Calculated properties

[PET-OMat-S (machine-learned potential)] RuCo3GeSi3 (R3), +0.8% uniaxial strain along [11-20]: cell volume per atom = 11.9 Å³/atom
[r2SCAN+SOC] TaNbC2 (C2/m), C2/m order (remark: doubtful: it includes the strain energy of another functional's geometry): energy relative to the ordered Cm structure = 0.358 meV per atom
[PET-OMat-S (machine-learned potential)] Sr₂NdIn (Fm3̄m): cell volume per atom = 37.7 Å³/atom
[DFT-PBEsol] CaPdO₂ (P4/mmm): theoretical energy band gap = 0.00 eV
[DFT-PBEsol] TaMo2CrN4 (P3m1), at 9 GPa (remark: doubtful): change in cell volume = -2.307 %
[MACE-MPA-0 (machine-learned potential)] VPtNi (Imm2): cell volume per atom = 13.2 Å³/atom
[DFT-PBE] IrCo (P63/mmc), +3.6% biaxial strain in the (0001) plane (remark: not the ground state): strain component in the direction normal to (0001) = -1.746 %
[DFT-PBEsol] Sr4HgCdGe2 (R-3m): cell volume per atom = 28.8 Å³/atom
[DFT-r2SCAN] Mn₂Ir₄HgGe (R3̄m), +3% (0001) biaxial strain, out-of-plane dimension fixed: density of electronic states g(E) within roughly 0.2 eV on either side of the Fermi level = 0.500 states/eV per atom, spin polarization around the Fermi energy = 61.45 %, largest single-site spin moment (m_max) = 3.868 Bohr magnetons, ΔE vs. the undeformed cell = 38.07 meV per atom, avg. in-plane stress (+ = tension) = 12.69 GPa
[SevenNet-l3i5+D3(BJ) (machine-learned potential)] SbGa₄PAs₄ (Cm) (remark: without LO-TO splitting): maximum zone-center phonon frequency (no LO-TO splitting) = 355 cm-1
[DFT-PBE] FeCoB2 (Pmn21), +0.75% biaxial strain in the (001) plane: magnetization M = 0.29 μB per atom
[MACE-MPA-0 (machine-learned potential)] InScO₃ (P6₃/mmc): cell volume per atom = 13.2 Å³/atom
[SevenNet-l3i5 (machine-learned potential)] Cr₆RuCoN₂ (P4/mmm): ΔE_f = -0.21 eV per atom
[DFT-PBEsol] InGaMgO₄ (R3m): theoretical energy band gap = 2.06 eV
[DFT-PBE] Fe₅Mo₃ (Im3̄m), (111) biaxial strain, ε = +1.2%: cell volume per atom = 13.3 Å³/atom
[DFT-PBEsol] La₃Al (Pm3̄m): density = 6.308 g/cm^3, average nearest-neighbour interatomic distance = 3.457 angstrom, lattice parameter a = 4.888 angstrom, average distance from the Al site to its 12 nearest neighbors = 3.457 angstrom [measured: density 5.576 g/cm³ (cubic, X-ray density), a = 5.053 Å (single crystal, 100 K, single-crystal X-ray diffraction)]